Calculated properties

We ran hybrid DFT (HSE06) on nitronium nitrate (N2O5) in P63/mmc and found that its theoretical bandgap is 3.12 eV.
We ran hybrid DFT (HSE06) on tungsten disulfide in R-3m and found that its theoretical bandgap is 1.77 eV. Measurements on WS2 (2H, P63/mmc) find a band gap of 1.35 eV.
We ran DFT (r2SCAN) on AlMn2H in I-4m2 and found that its theoretical bandgap is 0.00 eV.
We ran hybrid DFT (HSE06) on barium titanium selenide in P63/mmc and found that its theoretical bandgap is 0.00 eV. Measurements on it find a band gap of 0.2 eV (polarised FTIR transmission).